Simulation summary

zinc-blende InP (F-43m) by HSE06@PBE -> calculated minimum direct band gap 1.362 eV; vs expt.: band gap 1.35 eV (cubic (-43m))
hexagonal NaSnP(11-20) surface (P6$_{3}$mc), 9.8 Å film by TPSS -> calculated minimum direct band gap 0.355 eV
rhombohedral InGaSeTe (R3m), sheet, 2 layers by HSE06@PBE -> calculated minimum direct band gap 0.868 eV
trigonal MgZn$_{3}$S$_{2}$Se$_{2}$(11-20) surface (P3m1), 5.9 Å film by HSE06@PBE -> calculated minimum direct band gap 3.564 eV
β-Ag$_{2}$Te(001) surface, 15.2 Å film by HSE -> calculated minimum direct band gap 0.327 eV
rhombohedral Be$_{3}$CdS$_{2}$Te$_{2}$(11-20) surface (R3m), 5.9 Å film by GGA-PBE -> calculated minimum direct band gap 1.608 eV
monoclinic CdZnSe$_{2}$(010) surface (Cm), 4.1 Å film by LDA -> calculated minimum direct band gap 2.619 eV; vs expt.: bulk CdZnSe2 (alloy, F-43m): band gap 2.1 eV (experimental value quoted from Adachi's 2009 compilation)
orthorhombic GaAl$_{2}$P$_{3}$(010) surface (Imm2), 17.4 Å film by HSE06@PBE -> calculated minimum direct band gap 2.426 eV